Computed values

Within GGA-PBEsol, rhombohedral LiGaSTe (R3m, no. 160) is found to have an a-axis lattice constant of 4.094 Å, a c of 20.34 Å, a D_calc of 3.987 g/cm3 and a mean distance to the closest neighbouring atom of 2.355 Å.

InGaSe2 (I222) was studied in GGA-PBE, where its mean atomic volume equals 26.6 Å^3/atom.

K4CdAs2 (R-3m) was studied in LDA, where its conduction-band effective mass equals 0.23 m₀.

tetragonal HfNi2Si2 (I4/mmm, no. 139) (-0.8% biaxial strain in the (001) plane) was studied in PET-OMat-S (machine-learned potential), where its mean atomic volume equals 13.4 Å^3/atom.

SnSi3 (R-3m) was studied in LDA, where its bulk modulus K equals 79 GPa.

Within PBE+U, Cu2MnV3O8 (P31c) is found to have an a-axis lattice constant of 5.983 Å and a c of 10.04 Å.

Within GGA-PBE, orthorhombic HfGeO4 (Cmmm, no. 65) (on the lattice of HfSiO4) is found to have a conduction-band effective mass of 0.39 m₀.

cubic Ba2BiTaO6 (+3% uniaxial strain along [111]) was studied in AM05, where its calculated electronic band gap equals 2.38 eV. As measured, Ba2BiTaO6 (R-3) has a band gap of 3.2 eV (film, 40 nm, optical absorption).